Computed values

ReB2-type RuB2 (space group #194) was studied in r2SCAN+SOC, where its volume per atom equals 8.9 Å³ per atom. Measurements on RuB2 (Pmmn) find a volume of 8.97 Å³/atom (diffraction). Within DFT-LDA, AlB2-type Zn2Sc is found to have a lowest optical-branch frequency at the BZ center (negative for an imaginary mode) of 119.4 1/cm. Within HSE, NbTaSiGe (space group #25) (remark: without LO-TO splitting) is found to have a maximum zone-center phonon frequency (no LO-TO splitting) of 374 1/cm. Sr4RaBaS6 (space group #12) was studied in GGA-PBEsol (remark: doubtful), where its m_e* equals 0.42 mₑ. Ba3GeS3O2 (space group Cmm2) was studied in PBEsol+D3 (remark: doubtful), where its m_h* (harmonic average over directions) equals 0.564 mₑ. Within LDA+SOC, KRhSe2 (space group P-3m1) is found to have a m_h* (harmonic average over directions) of 1.449 mₑ. Within HSE, NiCoRuW (space group #47) (+1% biaxial strain in the (001) plane) (remark: doubtful) is found to have an E(ε) − E(0) of 2.725 meV atom⁻¹ and a mean in-plane normal stress in the tension-positive convention of 3.331 GPa. Hf2CS (space group #160) was studied in DFT-LDA, where its volume per atom equals 14.2 Å³ per atom. Within GGA-PBEsol, CuFr5O2Se (space group #123) is found to have a bulk modulus B_0 of 21 GPa. TiZn2O4 (space group #227) was studied in r²SCAN, where its volume per atom equals 10.7 Å³ per atom. Experiment gives TiZn2O4 (P4322) a volume of 10.81 Å³/atom (diffraction). MgSrSi (space group #62) was studied in HSE, where its volume per atom equals 25.3 Å³ per atom. MoWNb2C4 (space group #156) was studied in r2SCAN+SOC, where its DOS within ~0.2 eV of E_F equals 0.424 states/eV per atom. Within HLE16, CsBeAs (space group P-6m2) (remark: doubtful) is found to have a m_h* (harmonic average over directions) of 0.419 mₑ. Ca3SrS4 (space group #123) (+1.5% uniaxial strain along [110]) was studied in BEEF-vdW, where its lowest optical-branch frequency at the BZ center (negative for an imaginary mode) equals 71.96 1/cm. La2Ni2Al (space group Immm) was studied in r²SCAN, where its volume per atom equals 20.9 Å³ per atom. ZnMgO2 (space group #65) (+1.5% biaxial strain in the (001) plane) was studied in GGA-PBEsol (remark: without LO-TO splitting), where its maximum zone-center phonon frequency (no LO-TO splitting) equals 585 1/cm.